{"formula": "wurtzite AlN", "sg": "P63mc", "case": "+1.5% biaxial strain in the (0001) plane, other dimensions held", "xc": "GW (G0W0 from PBE)", "calculated smallest direct gap [eV]": 5.647, "experiment": "unstrained AlN (adamantine, P63mc): band gap = 6.2 eV (300 K)"}
{"formula": "rutile SnO2", "sg": "P42/mnm", "xc": "GGA-PBEsol", "density [g/cm³]": 6.850, "mean distance to the nearest neighbour [Å]": 2.066, "lattice constant a [Å]": 4.769, "lattice constant c [Å]": 3.212, "mean distance from the Sn site to its 6 nearest neighbours [Å]": 2.069, "experiment": "density = 6.95 g/cm³ (298 K), a = 4.74, c = 3.187 Å (powder, room-temperature XRD)"}